DFT results

With r2SCAN+U, we obtain for monoclinic Ba2ZnV2O8 (barium zinc vanadium oxide) [P21/c, No. 14] a magnetization M of 0.00 μB/atom.
Calculations on triclinic AgZr7O16 (silver zirconium oxide) [P1, No. 1] with hybrid DFT (HSE06) yield a calculated VBM–CBM gap of 1.46 eV.
With r2SCAN+rVV10, we obtain for tetragonal SbSc5Te4 [I4/m, No. 87] a γ (most stable face and termination) of 0.50 J/m^2 and a work function of the most stable termination of the lowest-energy surface of 3.68 eV.
Calculations on cubic IrGe2 (iridium germanide) [Fm-3m, No. 225] with DFT (r2SCAN) yield an average volume per atom of 17.3 Å³ per atom.
Calculations on Sn2Sb2Te4S [P-3m1] with HSE06+D3 yield a magnetization M of 0.00 μB/atom.
With G0W0@r2SCAN (with r2SCAN's spin-orbit coupling added), we obtain for MgAl2GeN4 [Pmn21] a calculated G0W0+SOC direct band gap of 5.48 eV and a calculated offset of the smallest direct gap above the band gap in G0W0 with SOC of 0.00 eV.
With DFT (r2SCAN), we obtain for cubic ordered Hg0.25Zn0.75Se [P-43m, No. 215] a volumetric mass density of 6.09 g/cm^3, a formation energy with respect to competing phases of 17 meV per atom and a cohesive energy of the solid of 2.56 eV per atom.
Calculations on 3R-silver indium oxide with r2SCAN+rVV10 yield an average volume per atom of 14.6 Å³ per atom. Experimentally, it has a volume of 14.63 Å³/atom (diffraction).
With the study of doping limits (r2SCAN, against HSE06's band edges), we obtain for monoclinic ScNb2O6 (scandium niobium oxide) [P21/c, No. 14] a p-type dopability limit above the valence band edge of 1.09 eV.
With r2SCAN, by a search for non-collinear orders, we obtain for monoclinic Mn-Ir compound MnIr5 [C2/m, No. 12] a total magnetization from a noncollinear calculation of 0.00 μB per formula unit.
Calculations on a (1 2 0)-oriented surface of orthorhombic W-Mo compound W7Mo5 [Cmmm, No. 65] with DFT (r2SCAN) yield a surface energy per unit area of 3.57 J/m^2.
Calculations on K2CeMnO4 [P2/m] with r2SCAN+U yield a volumetric mass density of 4.52 g/cm^3 and a formation energy with respect to competing phases of 49 meV per atom.
Calculations on monoclinic Ba-Ir-Au compound Ba6IrAu [P21/m, No. 11] (spin-unpolarized) with DFT (r2SCAN) yield a volumetric mass density of 5.51 g/cm^3, a cohesive energy of the solid of 3.13 eV per atom and a DOS at the Fermi level of 0.876 per eV per atom.
With DFT (LDA), we obtain for CoSn3 [Cmce] a calculated VBM–CBM gap of 0.00 eV. Measurements on CoSn3 (phase not stated) find a band gap of 0 eV (metallic, no gap).
Calculations on orthorhombic Au2GeSe4Sr [I222, No. 23] with hybrid DFT (HSE06) yield a calculated E_g (direct) of 1.14 eV and a calculated band gap with SOC of 1.11 eV.
With the study of a defect (r2SCAN, against HSE06's band edges), we obtain for Cl at an interstitial site in triclinic Bi7Ta3O18 (bismuth tantalum oxide) [P1, No. 1] a defect formation energy at mid-gap under the most favorable growth conditions of 2.39 eV and an energy to form the interstitial from its elemental reservoir at a mid-gap Fermi level of 0.53 eV.
Calculations on HgNi2Se3 [P-3m1] with r2SCAN+rVV10 (remark: with most of the surface rearranged) yield an elongation of the crystal's equilibrium form of 1, a flatness of the crystal's equilibrium form of 1.878, a percentage of total facet area from the dominant form in the equilibrium morphology of 35 %, a weighted surface energy of the Wulff shape of 0.73 J/m^2, a formation energy of a 5-nanometer particle of -0.236 eV per atom and a sphericity of the Wulff shape of 0.88.
Calculations on rhombohedral AsN3Th3 [R-3, No. 148] with hybrid DFT (HSE06) yield a calculated VBM–CBM gap of 1.02 eV.
Calculations on orthorhombic selenium(IV) fluoride [P212121, No. 19] with r2SCAN+rVV10 yield a lattice energy of 71.6 kJ/mol.
With DFT (r2SCAN), we obtain for orthorhombic C2SiTa4 [Cmcm, No. 63] a calculated VBM–CBM gap of 0.00 eV.
With DFT (r2SCAN), we obtain for interstitial He in Hf3AlC2 MAX phase [P63/mmc] a binding energy of a single interstitial He atom of -1.75 eV, a V(host + one He atom) − V(host) of 4.8 Å3 and a net cell magnetic moment change ΔM for one added He atom of 0.00 Bohr magnetons.
With r2SCAN+rVV10, we obtain for a neutral Se monovacancy in orthorhombic CsLaCdSe3 (cesium lanthanum cadmium selenide) [Cmcm, No. 63] (Se-rich conditions) a defect formation enthalpy ΔH_f of 3.07 eV.
Calculations on Sr3PtP4 [Immm] with DFT (r2SCAN) yield an average volume per atom of 24.4 Å³ per atom.
Calculations on Cu9Al27BiAs17Se18 [Pmm2] with r2SCANh yield a magnetization M of 0.00 μB/atom.
Calculations on rhombohedral Ba4HPd4Si4 [R3, No. 146] (spin-unpolarized) with DFT (r2SCAN) yield an E_form of -0.75 eV per atom.
With DFT (r2SCAN), we obtain for orthorhombic Sc2Ir3Si4 (scandium iridium silicide) [Cmce, No. 64] a magnetization M of 0.00 μB/atom.
Calculations on MgZn2Te3 [Cc] with HSE06+D3 yield a calculated VBM–CBM gap of 2.74 eV.
With DFT (r2SCAN), we obtain for cubic ordered Cd0.875Zn0.125Te [F-43m, No. 216] an electronic part of the relative permittivity at the r²SCAN level of 7.56.
With DFT (r2SCAN), we obtain for a (1 1 2)-oriented surface of tetragonal Hf2Al5Ge (hafnium aluminum germanide) [P4/mmm, No. 123] (slab: large) a r²SCAN ΔE_ads(F) of -2.273 eV.
With DFT (r2SCAN), we obtain for rhombohedral terbium trialuminide [R-3m, No. 166] a majority-minus-minority spin polarisation of the current of 0.00 %, a minimum plasma frequency over all directions of 4.16 eV, a largest principal value of the plasma frequency tensor of 4.30 eV, a bulk resistivity times mean free path, ρ_0λ of 19.2 10⁻¹⁶ Ω m², a (ρλ)_min (best transport axis) of 18.9 10⁻¹⁶ Ω m² and a (ρλ)_max (worst axis) of 19.4 10⁻¹⁶ Ω m².
With r2SCAN+rVV10, we obtain for rhombohedral Na2O6TeTi [R3, No. 146] an E_form of -2.18 eV per atom.
Calculations on scheelite-type CaMoO4 [I41/a] with DFT (r2SCAN) yield an E_form of -2.76 eV per atom. When CaMoO4 (I41/a) is measured, the formation enthalpy is -1546 kJ/mol, or -2.6705 eV/atom (tetragonal, 298 K).